r2SCAN run on Sc3Ag2Sn (space group Cmmm) finished: shear modulus = 24.0 GPa, Young's modulus E = 65.7 GPa, Poisson's ratio (μ) = 0.37, D_calc = 6.23 g/cm3, bulk modulus = 82.5 GPa, universal elastic anisotropy index = 4.6
r2SCAN run on BaMgMnS3 (space group Cmcm, #63) finished: shear modulus = 27.0 GPa, Young's modulus E = 68.6 GPa, Poisson's ratio (μ) = 0.27, D_calc = 3.82 g/cm3, bulk modulus = 50.1 GPa, universal elastic anisotropy index = 0.59
r²SCAN+U+rVV10 run on titanium(III) chloride (space group C2/c, #15) finished: shear modulus = 11.0 GPa, Young's modulus E = 27.4 GPa, Poisson's ratio (μ) = 0.25, D_calc = 2.66 g/cm3, bulk modulus = 16.9 GPa, universal elastic anisotropy index = 1.8 [lab value: TiCl3 (hexagonal): density 2.64 g/cm³ (298 K)]
r2SCAN run on TiCoPtZn (space group F-43m) finished: shear modulus = 73.6 GPa, Young's modulus E = 195 GPa, Poisson's ratio (μ) = 0.32, D_calc = 11.1 g/cm3, bulk modulus = 184 GPa, universal elastic anisotropy index = 1.5
r²SCAN+U run on cobalt hydroxybromide (space group C2/m, #12) finished: shear modulus = 25.5 GPa, Young's modulus E = 67.2 GPa, Poisson's ratio (μ) = 0.32, D_calc = 4.00 g/cm3, bulk modulus = 61.6 GPa, universal elastic anisotropy index = 0.95
r2SCAN run on V3CrFe2 (space group Cmmm, #65) finished: shear modulus = 93.6 GPa, Young's modulus E = 216 GPa, Poisson's ratio (μ) = 0.15, D_calc = 6.86 g/cm3, bulk modulus = 104 GPa, universal elastic anisotropy index = 0.01
r2SCAN run on Zr4Co2Zn5 (space group P2/m, #10) finished: shear modulus = 37.8 GPa, Young's modulus E = 101 GPa, Poisson's ratio (μ) = 0.34, D_calc = 7.17 g/cm3, bulk modulus = 104 GPa, universal elastic anisotropy index = 0.48
r2SCAN run on Cu2CdSiSe4 (space group Pmn2_1, #31) finished: shear modulus = 25.7 GPa, Young's modulus E = 68.3 GPa, Poisson's ratio (μ) = 0.33, D_calc = 5.40 g/cm3, bulk modulus = 66.1 GPa, universal elastic anisotropy index = 0.25
r2SCAN run on Fe2AlSi (space group P4/mmm, #123) finished: shear modulus = 146 GPa, Young's modulus E = 364 GPa, Poisson's ratio (μ) = 0.25, D_calc = 6.47 g/cm3, bulk modulus = 238 GPa, universal elastic anisotropy index = 0.13
r2SCAN run on Ba4InNbO8 (space group Cmmm, #65) finished: shear modulus = 52.6 GPa, Young's modulus E = 136 GPa, Poisson's ratio (μ) = 0.29, D_calc = 6.34 g/cm3, bulk modulus = 110 GPa, universal elastic anisotropy index = 0.13
r2SCAN run on IrGe (space group P6_3/mmc, #194) finished: shear modulus = 78.3 GPa, Young's modulus E = 209 GPa, Poisson's ratio (μ) = 0.33, D_calc = 13.6 g/cm3, bulk modulus = 203 GPa, universal elastic anisotropy index = 1.6
r2SCAN run on α-zirconium monosilicide finished: shear modulus = 99.2 GPa, Young's modulus E = 244 GPa, Poisson's ratio (μ) = 0.23, D_calc = 5.61 g/cm3, bulk modulus = 149 GPa, universal elastic anisotropy index = 0.33 [lab value: density 5.65 g/cm³ (FeB type, x-ray)]
r2SCAN run on ordered Sc2ZnIn0.5Ga0.5 (space group R-3m, #166) finished: shear modulus = 45.8 GPa, Young's modulus E = 116 GPa, Poisson's ratio (μ) = 0.26, D_calc = 5.29 g/cm3, bulk modulus = 81.4 GPa, universal elastic anisotropy index = 2.2
r²SCAN+U run on Mn4O3F5 (space group Imm2, #44) finished: shear modulus = 43.2 GPa, Young's modulus E = 116 GPa, Poisson's ratio (μ) = 0.34, D_calc = 4.35 g/cm3, bulk modulus = 118 GPa, universal elastic anisotropy index = 3.0
r2SCAN run on schreibersite (triiron phosphide) finished: shear modulus = 73.5 GPa, Young's modulus E = 194 GPa, Poisson's ratio (μ) = 0.32, D_calc = 7.25 g/cm3, bulk modulus = 179 GPa, universal elastic anisotropy index = 0.84 [lab value: density 7.11 g/cm³ (Fe3P type), bulk modulus 159 GPa (tetragonal schreibersite, powder, 300 K, synchrotron X-ray diffraction in diamond anvil cell)]
r2SCAN run on RhPtCuAl (space group F-43m, #216) finished: shear modulus = 80.2 GPa, Young's modulus E = 214 GPa, Poisson's ratio (μ) = 0.34, D_calc = 12.1 g/cm3, bulk modulus = 217 GPa, universal elastic anisotropy index = 1.2
r²SCAN+rVV10 run on Y4SnTeSe2 (space group P2/m) finished: shear modulus = 42.2 GPa, Young's modulus E = 106 GPa, Poisson's ratio (μ) = 0.25, D_calc = 5.93 g/cm3, bulk modulus = 70.9 GPa, universal elastic anisotropy index = 1.4
r2SCAN run on ScNbSi2 (space group P2/c, #13) finished: shear modulus = 92.4 GPa, Young's modulus E = 230 GPa, Poisson's ratio (μ) = 0.24, D_calc = 4.93 g/cm3, bulk modulus = 148 GPa, universal elastic anisotropy index = 0.55
r2SCAN run on BaZrMoN4 (space group P2_1/m, #11) finished: shear modulus = 20.9 GPa, Young's modulus E = 57.5 GPa, Poisson's ratio (μ) = 0.37, D_calc = 5.35 g/cm3, bulk modulus = 70.5 GPa, universal elastic anisotropy index = 18
r²SCAN+rVV10 run on SrCaMgP2 (space group Cmc2_1, #36) finished: shear modulus = 34.2 GPa, Young's modulus E = 83.5 GPa, Poisson's ratio (μ) = 0.22, D_calc = 2.89 g/cm3, bulk modulus = 47.2 GPa, universal elastic anisotropy index = 0.81
r2SCAN run on ZrIrPt2 (space group P4/mmm) finished: shear modulus = 127 GPa, Young's modulus E = 326 GPa, Poisson's ratio (μ) = 0.29, D_calc = 17.5 g/cm3, bulk modulus = 258 GPa, universal elastic anisotropy index = 0.23
r2SCAN run on Y4CoCu3 (space group Pmm2, #25) finished: shear modulus = 22.1 GPa, Young's modulus E = 59.9 GPa, Poisson's ratio (μ) = 0.36, D_calc = 5.92 g/cm3, bulk modulus = 68.4 GPa, universal elastic anisotropy index = 0.43
r2SCAN run on Pd2CuZn3 (space group P4/mmm) finished: shear modulus = 47.5 GPa, Young's modulus E = 129 GPa, Poisson's ratio (μ) = 0.36, D_calc = 9.73 g/cm3, bulk modulus = 151 GPa, universal elastic anisotropy index = 3.6
r2SCAN run on BaCr2As2 (space group I4/mmm) finished: shear modulus = 30.1 GPa, Young's modulus E = 76.4 GPa, Poisson's ratio (μ) = 0.27, D_calc = 5.75 g/cm3, bulk modulus = 54.9 GPa, universal elastic anisotropy index = 0.39
r2SCAN run on YAg4Al2 (space group I4/mmm, #139) finished: shear modulus = 36.7 GPa, Young's modulus E = 98.4 GPa, Poisson's ratio (μ) = 0.34, D_calc = 7.46 g/cm3, bulk modulus = 102 GPa, universal elastic anisotropy index = 0.65
r2SCAN run on CaNiAl6 (space group P4/mmm, #123) finished: shear modulus = 48.6 GPa, Young's modulus E = 122 GPa, Poisson's ratio (μ) = 0.25, D_calc = 2.96 g/cm3, bulk modulus = 81.8 GPa, universal elastic anisotropy index = 0.23
r2SCAN run on PrLuO3 (space group Pnma) finished: shear modulus = 75.9 GPa, Young's modulus E = 196 GPa, Poisson's ratio (μ) = 0.29, D_calc = 8.37 g/cm3, bulk modulus = 156 GPa, universal elastic anisotropy index = 0.08
r2SCAN run on Mg5Ag4Ga (space group P4/mmm, #123) finished: shear modulus = 25.5 GPa, Young's modulus E = 68.0 GPa, Poisson's ratio (μ) = 0.33, D_calc = 5.70 g/cm3, bulk modulus = 66.9 GPa, universal elastic anisotropy index = 5.5
r2SCAN run on Tm2Mo2C3 (space group C2/m, #12) finished: shear modulus = 90.9 GPa, Young's modulus E = 232 GPa, Poisson's ratio (μ) = 0.28, D_calc = 9.38 g/cm3, bulk modulus = 172 GPa, universal elastic anisotropy index = 0.22
r2SCAN run on LaHfPd6 (space group P4/mmm, #123) finished: shear modulus = 63.8 GPa, Young's modulus E = 167 GPa, Poisson's ratio (μ) = 0.31, D_calc = 11.6 g/cm3, bulk modulus = 147 GPa, universal elastic anisotropy index = 0.07
r2SCAN run on UAsSe (space group P4/nmm, #129) finished: shear modulus = 51.3 GPa, Young's modulus E = 128 GPa, Poisson's ratio (μ) = 0.24, D_calc = 9.37 g/cm3, bulk modulus = 82.2 GPa, universal elastic anisotropy index = 0.20 [lab value: density 9.831 g/cm³ (PbFCl type, X-ray diffraction), bulk modulus 99 GPa]
r2SCAN run on Hf2GaC (space group R3m, #160) finished: shear modulus = 104 GPa, Young's modulus E = 252 GPa, Poisson's ratio (μ) = 0.21, D_calc = 11.2 g/cm3, bulk modulus = 146 GPa, universal elastic anisotropy index = 0.08